With r2SCAN, we obtain for tetragonal Ir$_3$P$_2$ in #115 a volume of 14.4 Å^3/atom.
Calculations on tetragonal rubidium tellurate in #139 with LDA yield a volume of 15.2 Å^3/atom.
With SevenNet-l3i5 (machine-learned potential), we obtain for orthorhombic Ta$_5$WCo$_6$ in #71 a volume of 14.2 Å^3/atom.
With r2SCAN, we obtain for cubic ZrSi$_3$ in #221 a volume of 15.6 Å^3/atom.
Calculations on cubic CsPbCl3 in Pm-3m (+2% uniaxial strain along [110]) with PET-OMAD-S (machine-learned potential) yield a volume of 35.6 Å^3/atom. Experimentally, unstrained CsPbCl3 (Pm-3m) has a volume of 35.22 Å³/atom (diffraction).
With LDA, we obtain for tetragonal In$_5$Sn$_3$ in #123 a volume of 25.1 Å^3/atom.
Calculations on orthorhombic Mg$_2$AlSbN$_4$ in #31 (+1.5% [001] uniaxial strain) with PBEsol yield a volume of 12.7 Å^3/atom.
Calculations on PX-phase lead titanium oxide (pressurized to 5 GPa) with r2SCAN yield a volume of 13.8 Å^3/atom. Experiment gives PbTiO3 (I4/m) at ambient pressure a volume of 14.65 Å³/atom (293 K, diffraction).
With HSE06, we obtain for monoclinic MnBSi in #11 a volume of 9.7 Å^3/atom.
With EAM (force field), we obtain for Zr3Au in P4/mmm (remark: doubtful: it relaxed to a cell whose proportions differ from the given one's by over 8%) a volume of 22.5 Å^3/atom. As measured, Zr3Au (Pm-3n) has a volume of 20.64 Å³/atom (diffraction).
Calculations on rock-salt gallium(II) telluride in #225 (+0.75% [001] uniaxial strain) with r2SCAN yield a volume of 25.2 Å^3/atom. In experiments on unstrained GaTe (C2/m), the volume is 29.94 Å³/atom (diffraction).
Calculations on rhombohedral TiNb$_2$Ru$_4$Al in #160 (R3m chemical order, 50% hetero-pairs) with r2SCAN yield a volume of 14.8 Å^3/atom.
With PBEsol, we obtain for hexagonal Co$_3$Cu in #187 a volume of 10.6 Å^3/atom.
With HSE06, we obtain for orthorhombic TaFeB in #63 (pressurized to 8 GPa) a volume of 11.2 Å^3/atom.
Calculations on MgTiN2 in P3m1 with r2SCAN yield a volume of 10.9 Å^3/atom.
With WC, we obtain for cubic NaSrTiBiO$_6$ in #216 a volume of 13.2 Å^3/atom.
With PBEsol, we obtain for HfNi4Zn2Ge in P4/mmm a volume of 12.6 Å^3/atom.
Calculations on orthorhombic WCrCo in #74 with PBEsol yield a volume of 12.2 Å^3/atom.
With r2SCAN+SOC, we obtain for orthorhombic SnPb$_2$TeO$_4$Br$_2$ in #38 (-1.2% isotropic strain within the (100) plane) a volume of 20.0 Å^3/atom.
With GFN1-xTB (tight binding), we obtain for rhombohedral AgI$_3$ in #166 (pressurized to 6 GPa) a volume of 32.1 Å^3/atom.
With HISS, we obtain for triclinic Li$_7$In in #2 a volume of 19.5 Å^3/atom.
With rVV10, we obtain for C4H12Br4FeAs in F-43m (at 1 GPa) a volume of 13.8 Å^3/atom.
With r2SCAN, we obtain for monoclinic ordered SnS$_{0.25}$Se$_{0.5}$Te$_{0.25}$ in #10 (pressurized to 1.5 GPa) a volume of 27.0 Å^3/atom.
Calculations on SrMoPO2 in P4/mmm (at 4 GPa) with mBEEF yield a volume of 15.3 Å^3/atom.